hexagonal ZnTe (P63mc) / PBEsol+D3(BJ)+SOC / electron band mass: 0.08 m_e [lab value: ZnTe (F-43m): electron mass 0.13 m_e]
La1 O3 Y1 (P3m1) / DFT-PBEsol / unit-cell parameter a: 3.779 Å / lattice parameter c: 5.912 Å / ρ_calc: 6.263 g/cm³ / ⟨dNN⟩: 2.308 Å / shortest Y–X distance (X in the first shell): 2.204 Å / longest Y bond length in the first coordination shell: 2.227 Å
Na (Im-3m), biaxial ε∥ = +0.5%, (110) plane / PET-MAD-S 1.6 (machine-learned potential) / volume: 38 Å³ per atom [lab value: unstrained Na (Im-3m): volume 37.98 Å³/atom (78 K, diffraction)]
KNa3Br4 (Pm-3m) / PET-OMAD-S (machine-learned potential) / shear sound speed (polycrystalline): 1.863 km s⁻¹ / ΘD (elastic): 201.3 K
O3-NaScO2, biaxial ε∥ = -1%, (0001) plane / PW91 / volume: 12 Å³ per atom [lab value: unstrained NaScO2 (R-3m): volume 11.77 Å³/atom (diffraction)]
Ru1 Ta2 W1 (P4/mmm) / DFT-PBEsol (remark: without LO-TO splitting) / maximum zone-center phonon frequency (no LO-TO splitting): 209 cm⁻¹
Cd1 N1 V3 (Pm-3m) / PET-OMat-S (machine-learned potential) / volume: 13 Å³ per atom
rocksalt PbSe / DFT-PBEsol / ρ_calc: 8.357 g/cm³ / ⟨dNN⟩: 3.052 Å / unit-cell parameter a: 6.104 Å / average Pb-site bond length (6 nearest neighbors): 3.052 Å [lab value: density 8.274 g/cm³ (NaCl type, 300 K), a = 6.123 Å (rocksalt)]
ordered Sn0.875Ge0.125 (P-43m) / DFT-PBEsol / estimated Vickers hardness (empirical correlation): 3.502 GPa / polycrystalline longitudinal elastic wave velocity vl: 3.648 km s⁻¹ / shear sound speed (polycrystalline): 2.028 km s⁻¹ / ΘD (elastic): 209.1 K
rock-salt SrTe (Fm-3m), at 2 GPa / WC / hole eff. mass (directional harmonic avg.): 0.317 m_e
AlB2-type ZrB2 (P6/mmm) / DFT-PBEsol / elastic modulus C33: 455.8 GPa / elastic modulus C44: 265.2 GPa / Poisson's ratio νH in the Hill approximation: 0.134 / polycrystalline longitudinal elastic wave velocity vl: 9.635 km s⁻¹ / shear sound speed (polycrystalline): 6.265 km s⁻¹ / ΘD (elastic): 946.6 K [lab value: C33 436.1 GPa (single crystal, 300 K), C44 247.5 GPa (single crystal, 300 K), Poisson's ratio 0.14 (298 K), Debye temperature 585 K]
β-NaN3 / HSE06@PBE / calculated band-gap energy: 5.3 eV